Simulation summary

Q: What does Boltzmann equation in r2SCAN+rVV10 give for Bi₂ClLaO₄ (space group P4/mmm, tetragonal)?
A: The share of the lattice thermal conductivity that is tunnelling between modes at 300 K by the Boltzmann equation in r2SCAN is 3.57 %, the ratio of the lattice thermal conductivity in r2SCAN with dispersion forces at 300 K in the best direction to that in the worst is 6.32, the lattice thermal conductivity in r2SCAN with dispersion forces at 300 K in the worst direction is 1.38 W/(m K), the mean width of the phonons, as a share of their frequency, in r2SCAN with dispersion forces at 300 K is 2.9 % and the mean lattice thermal conductivity at 300 K by the Boltzmann equation in r2SCAN is 6.28 W/(m K).

Q: What does Boltzmann equation in r2SCAN give for SrGa₂S₄ (strontium thiogallate) (space group Cccm, orthorhombic)?
A: The share of the lattice thermal conductivity that is tunnelling between modes at 300 K by the Boltzmann equation in r2SCAN is 4.00 %, the ratio of the best direction's lattice thermal conductivity to the worst's at 300 K by the Boltzmann equation in r2SCAN is 2.67, the lattice thermal conductivity in its worst direction at 300 K by the Boltzmann equation in r2SCAN is 2.44 W/(m K), the mean width of the phonons, as a share of their frequency, at 300 K by the Boltzmann equation in r2SCAN is 2.20 % and the mean lattice thermal conductivity at 300 K by the Boltzmann equation in r2SCAN is 3.80 W/(m K).

Q: What does Boltzmann equation in r2SCAN give for Al₂GaN₃ (space group Cm, monoclinic)?
A: The share of the lattice thermal conductivity that is tunnelling between modes at 300 K by the Boltzmann equation in r2SCAN is 0.00 %, the ratio of the best direction's lattice thermal conductivity to the worst's at 300 K by the Boltzmann equation in r2SCAN is 1.47, the lattice thermal conductivity in its worst direction at 300 K by the Boltzmann equation in r2SCAN is 105.80 W/(m K), the mean width of the phonons, as a share of their frequency, at 300 K by the Boltzmann equation in r2SCAN is 0.30 % and the mean lattice thermal conductivity in r2SCAN at 300 K is 129.2 W/(m K).

Q: What does Boltzmann equation in r2SCAN+rVV10 give for LiGe3SbTe5 (space group R3m)?
A: The share of the lattice thermal conductivity that is tunnelling between modes at 300 K by the Boltzmann equation in r2SCAN is 24.00 %, the ratio of the best direction's lattice thermal conductivity to the worst's at 300 K by the Boltzmann equation in r2SCAN is 2.62, the lattice thermal conductivity in its worst direction at 300 K by the Boltzmann equation in r2SCAN is 0.48 W/(m K), the mean width of the phonons, as a share of their frequency, at 300 K by the Boltzmann equation in r2SCAN is 5.90 % and the mean lattice thermal conductivity in r2SCAN with dispersion forces at 300 K is 1 W/(m K).

Q: What does Boltzmann equation in r2SCAN give for In2GeSe (space group I-42d)?
A: The share of the lattice thermal conductivity that is tunnelling between modes at 300 K by the Boltzmann equation in r2SCAN is 1.88 %, the ratio of the best direction's lattice thermal conductivity to the worst's at 300 K by the Boltzmann equation in r2SCAN is 1.03, the lattice thermal conductivity in its worst direction at 300 K by the Boltzmann equation in r2SCAN is 5.99 W/(m K), the mean width of the phonons, as a share of their frequency, in r2SCAN at 300 K is 1.5 % and the mean lattice thermal conductivity at 300 K by the Boltzmann equation in r2SCAN is 6.11 W/(m K).

Q: What does Boltzmann equation in r2SCAN give for half-Heusler RhScTe?
A: The share of the lattice thermal conductivity that is tunnelling between modes at 300 K by the Boltzmann equation in r2SCAN is 0.26 %, the ratio of the best direction's lattice thermal conductivity to the worst's at 300 K by the Boltzmann equation in r2SCAN is 1.00, the lattice thermal conductivity in its worst direction at 300 K by the Boltzmann equation in r2SCAN is 13.13 W/(m K), the mean width of the phonons, as a share of their frequency, at 300 K by the Boltzmann equation in r2SCAN is 0.49 % and the mean lattice thermal conductivity in r2SCAN at 300 K is 13.13 W/(m K).

Q: What does Boltzmann equation in r2SCAN give for CsHoTe₃Zn (space group Cmcm, orthorhombic)?
A: The share of the lattice thermal conductivity that is tunnelling between modes at 300 K by the Boltzmann equation in r2SCAN is 8.03 %, the ratio of the best direction's lattice thermal conductivity to the worst's at 300 K by the Boltzmann equation in r2SCAN is 4.29, the lattice thermal conductivity in its worst direction at 300 K by the Boltzmann equation in r2SCAN is 0.35 W/(m K), the mean width of the phonons, as a share of their frequency, at 300 K by the Boltzmann equation in r2SCAN is 2.61 %, the mean lattice thermal conductivity at 300 K by the Boltzmann equation in r2SCAN is 0.90 W/(m K) and the mean lattice thermal conductivity in r2SCAN at 300 K in grains of 20 nm is 0.548 W/(m K).

Q: What does Boltzmann equation in r2SCAN give for pyrochlore lutetium pyrogermanate?
A: The share of the lattice thermal conductivity that is tunnelling between modes at 300 K by the Boltzmann equation in r2SCAN is 14.00 %, the ratio of the best direction's lattice thermal conductivity to the worst's at 300 K by the Boltzmann equation in r2SCAN is 1.00, the lattice thermal conductivity in its worst direction at 300 K by the Boltzmann equation in r2SCAN is 4.51 W/(m K), the mean width of the phonons, as a share of their frequency, in r2SCAN at 300 K is 2.8 % and the mean lattice thermal conductivity in r2SCAN at 300 K is 4.51 W/(m K).

Task: estimate the Boltzmann equation in r2SCAN result for ZnSnF6 (space group R-3).
Answer: share of the lattice thermal conductivity that is tunnelling between modes at 300 K by the Boltzmann equation in r2SCAN 7.36 %, ratio of the best direction's lattice thermal conductivity to the worst's at 300 K by the Boltzmann equation in r2SCAN 1.48, lattice thermal conductivity in its worst direction at 300 K by the Boltzmann equation in r2SCAN 4.46 W/(m K), mean width of the phonons, as a share of their frequency, at 300 K by the Boltzmann equation in r2SCAN 3.23 % and mean lattice thermal conductivity in r2SCAN at 300 K 5.18 W/(m K)

Task: estimate the Boltzmann equation in r2SCAN result for CaZnSiO₄·H₂O (space group Cc, monoclinic).
Answer: share of the lattice thermal conductivity that is tunnelling between modes at 300 K by the Boltzmann equation in r2SCAN 8.00 %, ratio of the best direction's lattice thermal conductivity to the worst's at 300 K by the Boltzmann equation in r2SCAN 1.38, lattice thermal conductivity in its worst direction at 300 K by the Boltzmann equation in r2SCAN 3.60 W/(m K), mean width of the phonons, as a share of their frequency, at 300 K by the Boltzmann equation in r2SCAN 2.30 % and mean lattice thermal conductivity in r2SCAN at 300 K 4.4 W/(m K)

Q: What does Boltzmann equation in r2SCAN give for Nd3GaO6 (space group Cmc21)?
A: The share of the lattice thermal conductivity that is tunnelling between modes at 300 K by the Boltzmann equation in r2SCAN is 7.52 %, the ratio of the best direction's lattice thermal conductivity to the worst's at 300 K by the Boltzmann equation in r2SCAN is 1.55, the lattice thermal conductivity in its worst direction at 300 K by the Boltzmann equation in r2SCAN is 3.77 W/(m K), the mean width of the phonons, as a share of their frequency, at 300 K by the Boltzmann equation in r2SCAN is 2.11 % and the mean lattice thermal conductivity in r2SCAN at 300 K is 4.68 W/(m K).

Q: What does Boltzmann equation in r2SCAN+rVV10 give for InNaS₂ (space group R3̄m, rhombohedral)?
A: The share of the lattice thermal conductivity that is tunnelling between modes at 300 K by the Boltzmann equation in r2SCAN is 5.00 %, the ratio of the best direction's lattice thermal conductivity to the worst's at 300 K by the Boltzmann equation in r2SCAN is 1.77, the lattice thermal conductivity in its worst direction at 300 K by the Boltzmann equation in r2SCAN is 2.15 W/(m K), the mean width of the phonons, as a share of their frequency, at 300 K by the Boltzmann equation in r2SCAN is 3.20 % and the mean lattice thermal conductivity at 300 K by the Boltzmann equation in r2SCAN is 3.25 W/(m K).

Task: estimate the Boltzmann equation in r2SCAN result for Bi₂ZnB₂O₇ (bismuth zinc oxyborate) (space group Pba2, orthorhombic).
Answer: share of the lattice thermal conductivity that is tunnelling between modes at 300 K by the Boltzmann equation in r2SCAN 31.58 % and mean width of the phonons, as a share of their frequency, in r2SCAN at 300 K 4.0 %

Task: estimate the Boltzmann equation in r2SCAN+rVV10 result for Br₂CeO (space group P6₃/mmc, hexagonal).
Answer: share of the lattice thermal conductivity that is tunnelling between modes at 300 K by the Boltzmann equation in r2SCAN 2.37 %, ratio of the best direction's lattice thermal conductivity to the worst's at 300 K by the Boltzmann equation in r2SCAN 3.95, lattice thermal conductivity in its worst direction at 300 K by the Boltzmann equation in r2SCAN 1.15 W/(m K), mean width of the phonons, as a share of their frequency, at 300 K by the Boltzmann equation in r2SCAN 2.44 % and mean lattice thermal conductivity at 300 K by the Boltzmann equation in r2SCAN 3.42 W/(m K)

Task: estimate the Boltzmann equation in r2SCAN result for Ca₃O₁₂Sn₄Sr (space group Pm, monoclinic).
Answer: share of the lattice thermal conductivity that is tunnelling between modes at 300 K by the Boltzmann equation in r2SCAN 11.70 %, ratio of the best direction's lattice thermal conductivity to the worst's at 300 K by the Boltzmann equation in r2SCAN 1.03, lattice thermal conductivity in its worst direction at 300 K by the Boltzmann equation in r2SCAN 5.01 W/(m K), mean width of the phonons, as a share of their frequency, at 300 K by the Boltzmann equation in r2SCAN 2.26 % and mean lattice thermal conductivity in r2SCAN at 300 K 5.11 W/(m K)

Q: What does Boltzmann equation in r2SCAN+rVV10 give for chalcopyrite zinc tin arsenide?
A: The share of the lattice thermal conductivity that is tunnelling between modes at 300 K by the Boltzmann equation in r2SCAN is 1.17 %, the ratio of the best direction's lattice thermal conductivity to the worst's at 300 K by the Boltzmann equation in r2SCAN is 1.06, the lattice thermal conductivity in its worst direction at 300 K by the Boltzmann equation in r2SCAN is 17.69 W/(m K), the mean width of the phonons, as a share of their frequency, at 300 K by the Boltzmann equation in r2SCAN is 1.13 % and the mean lattice thermal conductivity at 300 K by the Boltzmann equation in r2SCAN is 18.02 W/(m K).
Experiment gives it a thermal conductivity of 15 W/(m K) (chalcopyrite, 300 K).

Task: estimate the Boltzmann equation in r2SCAN result for Al₂Te₃ (aluminum telluride) (space group Cc, monoclinic).
Answer: share of the lattice thermal conductivity that is tunnelling between modes at 300 K by the Boltzmann equation in r2SCAN 1.59 %, ratio of the best direction's lattice thermal conductivity to the worst's at 300 K by the Boltzmann equation in r2SCAN 1.59, lattice thermal conductivity in its worst direction at 300 K by the Boltzmann equation in r2SCAN 2.68 W/(m K), mean width of the phonons, as a share of their frequency, at 300 K by the Boltzmann equation in r2SCAN 0.85 % and mean lattice thermal conductivity at 300 K by the Boltzmann equation in r2SCAN 3.27 W/(m K)

Q: What does Boltzmann equation in r2SCAN give for chalcopyrite CdSnP2 (space group I-42d)?
A: The share of the lattice thermal conductivity that is tunnelling between modes at 300 K by the Boltzmann equation in r2SCAN is 1.00 %, the ratio of the best direction's lattice thermal conductivity to the worst's at 300 K by the Boltzmann equation in r2SCAN is 1.04, the lattice thermal conductivity in its worst direction at 300 K by the Boltzmann equation in r2SCAN is 17.00 W/(m K), the mean width of the phonons, as a share of their frequency, at 300 K by the Boltzmann equation in r2SCAN is 0.50 %, the mean lattice thermal conductivity at 300 K by the Boltzmann equation in r2SCAN is 17.21 W/(m K) and the mean lattice thermal conductivity in r2SCAN at 300 K in grains of 20 nm is 2.51 W/(m K).
As measured, it has a thermal conductivity of 14 W/(m K) (chalcopyrite, 300 K).

Q: What does Boltzmann equation in r2SCAN+rVV10 give for MoTe₂ (molybdenum ditelluride) (space group R3m, rhombohedral) (remark: relaxed again to a volume 12% larger than its try's)?
A: The share of the lattice thermal conductivity that is tunnelling between modes at 300 K by the Boltzmann equation in r2SCAN is 0.11 %, the ratio of the best direction's lattice thermal conductivity to the worst's at 300 K by the Boltzmann equation in r2SCAN is 12.39, the lattice thermal conductivity in its worst direction at 300 K by the Boltzmann equation in r2SCAN is 2.09 W/(m K), the mean width of the phonons, as a share of their frequency, at 300 K by the Boltzmann equation in r2SCAN is 0.40 % and the mean lattice thermal conductivity at 300 K by the Boltzmann equation in r2SCAN is 17.95 W/(m K).
Experimentally, MoTe2 (P63/mmc) has a thermal conductivity of 2.5 W/(m K) (single crystal, along c, 300 K, TDTR).

Q: What does Boltzmann equation in r2SCAN+rVV10 give for Hg₂MgSe₄Zn (space group I4̄, tetragonal)?
A: The share of the lattice thermal conductivity that is tunnelling between modes at 300 K by the Boltzmann equation in r2SCAN is 18.38 %, the ratio of the lattice thermal conductivity in r2SCAN with dispersion forces at 300 K in the best direction to that in the worst is 1.15, the lattice thermal conductivity in r2SCAN with dispersion forces at 300 K in the worst direction is 0.58 W/(m K), the mean width of the phonons, as a share of their frequency, in r2SCAN with dispersion forces at 300 K is 5.7 % and the mean lattice thermal conductivity at 300 K by the Boltzmann equation in r2SCAN is 0.60 W/(m K).

Q: What does Boltzmann equation in r2SCAN+rVV10 give for Li2ZnSnS4 (space group Pc)?
A: The share of the lattice thermal conductivity that is tunnelling between modes at 300 K by the Boltzmann equation in r2SCAN is 1.60 %, the ratio of the best direction's lattice thermal conductivity to the worst's at 300 K by the Boltzmann equation in r2SCAN is 1.27, the lattice thermal conductivity in its worst direction at 300 K by the Boltzmann equation in r2SCAN is 6.75 W/(m K), the mean width of the phonons, as a share of their frequency, at 300 K by the Boltzmann equation in r2SCAN is 1.16 % and the mean lattice thermal conductivity at 300 K by the Boltzmann equation in r2SCAN is 7.60 W/(m K).

Task: estimate the Boltzmann equation in r2SCAN result for Sr(N₃)₂ (strontium azide) (space group Fddd, orthorhombic).
Answer: share of the lattice thermal conductivity that is tunnelling between modes at 300 K by the Boltzmann equation in r2SCAN 25.10 %, ratio of the lattice thermal conductivity in r2SCAN at 300 K in the best direction to that in the worst 1.51, lattice thermal conductivity in r2SCAN at 300 K in the worst direction 1.24 W/(m K), mean width of the phonons, as a share of their frequency, in r2SCAN at 300 K 7.7 % and mean lattice thermal conductivity at 300 K by the Boltzmann equation in r2SCAN 1.57 W/(m K)

Q: What does Boltzmann equation in r2SCAN give for SnWO₄ (tin tungstate) (space group Pnna, orthorhombic)?
A: The share of the lattice thermal conductivity that is tunnelling between modes at 300 K by the Boltzmann equation in r2SCAN is 34.14 %, the ratio of the best direction's lattice thermal conductivity to the worst's at 300 K by the Boltzmann equation in r2SCAN is 1.19, the lattice thermal conductivity in its worst direction at 300 K by the Boltzmann equation in r2SCAN is 1.52 W/(m K), the mean width of the phonons, as a share of their frequency, at 300 K by the Boltzmann equation in r2SCAN is 6.88 % and the mean lattice thermal conductivity at 300 K by the Boltzmann equation in r2SCAN is 1.67 W/(m K).

Q: What does Boltzmann equation in r2SCAN give for orthorhombic yttrium fluoride (space group Pnma, orthorhombic)?
A: The share of the lattice thermal conductivity that is tunnelling between modes at 300 K by the Boltzmann equation in r2SCAN is 12.00 %, the ratio of the best direction's lattice thermal conductivity to the worst's at 300 K by the Boltzmann equation in r2SCAN is 1.57, the lattice thermal conductivity in its worst direction at 300 K by the Boltzmann equation in r2SCAN is 3.18 W/(m K), the mean width of the phonons, as a share of their frequency, in r2SCAN at 300 K is 2.5 % and the mean lattice thermal conductivity in r2SCAN at 300 K is 4.38 W/(m K).